| compound | symmetry | case | method | work function [eV] | experimental value |
|---|---|---|---|---|---|
| alpha-Zr | P63/mmc | (0001) surface, 12.9 Å film | DFT (PBEsol) | 4.32 | Zr (P63/mmc): work function = 4.05 eV (photoelectric measurement) |
| ordered Ta0.25Nb0.75N (100) surface | Imm2 | d_slab = 7.4 Å | BLYP | 3.72 | - |